| Formula | Space group | System | Functional | Theoretical band gap [eV] | lab value |
|---|---|---|---|---|---|
| rutile HfO2 | P42/mnm | +2% uniaxial strain along [110] | GLLB-SC | 6.89 | unstrained HfO2 (amorphous): band gap 5.7 eV (electron energy loss spectroscopy) |
| ordered Si0.5Ge0.375Sn0.125 | Pm, no. 6 | (100) in-plane biaxial strain of -0.75% | HSEsol | 0.22 | - |
| F6 Nb1 Zr1 | Fm-3m, no. 225 | (001) in-plane biaxial strain of -1.5% | PBEsol | 0.00 | - |
| Zn2ZrTiO6 | C2/m | +2% biaxial strain in the (001) plane | PBE | 2.31 | - |
| Fe1 Nb1 P1 | F-43m, no. 216 | - | r2SCAN+rVV10 | 0.72 | - |
| LiNbO3 | Pm-3m | - | PBE0@PBE | 4.24 | LiNbO3 (trigonal, R3c): band gap 4.0 eV |
| Al2 Se3 | R3, no. 146 | (0001) in-plane biaxial strain of +0.75% | PBE0@PBE | 2.60 | unstrained Al2 Se3 (α): band gap 3.1 eV |
| Ca1 O6 V2 | C2/m, no. 12 | - | HSE06 | 4.48 | - |
| ZnGeO2 | Cmc21 | at 4.5 GPa | GW (G0W0 from PBE) | 2.31 | - |
| rhombohedral InSe | - | - | PBEsol+D3 | 0.20 | band gap 1.35 eV (layered bulk crystal, polytype not specified, optical transmission) |
| ordered Sn0.1Ge0.7Si0.2 | R3m, no. 160 | +2% biaxial strain parallel to (0001), zero out-of-plane strain | PBE | 0.00 | - |
| Al2 La1 O6 Y1 | I-42m, no. 121 | [100] axis strained by +1.6%, remaining dimensions unchanged | PBEsol | 3.63 | - |